crystal; space group; system; method; theoretical Eg [eV]; experiment
Ga2TeS; -; ultrathin sheet; DFT-PBEsol; 1.43; -
Ni2PtCo2; -; (10-11)-oriented slab, about 9 Å thick, orientation given in the ordered crystal's axes, with manganese in place of the outermost cobalt; DFT-PBEsol; 0.00; -
Pb2SeTe(100) slab; No. 141; slab thickness = 9.4 Å; HISS; 1.15; bulk PbSe0.5Te0.5 (alloy, Fm-3m): band gap 0.3 eV (300 K, optical gap)
CuPd2Mg; No. 225; -; DFT (LDA); 0.00; -
Ga2CaSr2Ge2(010) slab; No. 71; slab thickness = 9.2 Å; DFT-HSE06; 0.00; -
L12 Pd3Y; -; -; DFT-HSE06; 0.00; band gap 0 eV (a metal, no gap)
PdCuZnAl; F-43m; (110) surface, 8.4 Å film; DFT-r2SCAN; 0.00; -
NiTiGe2(100) slab; No. 129; slab thickness = 7.4 Å; DFT-PBEsol; 0.00; -
AlZn2MgCa(100) slab; No. 119; slab thickness = 6.3 Å; DFT-HSE06; 0.00; -
Ni4Sc3Y; No. 166; -; DFT-PBEsol; 0.00; -
Ta2NbTe4; Pm; -; optB88-vdW; 0.00; -
AgTaHf(001) slab; No. 129; slab thickness = 9.6 Å; DFT-HSE06; 0.00; -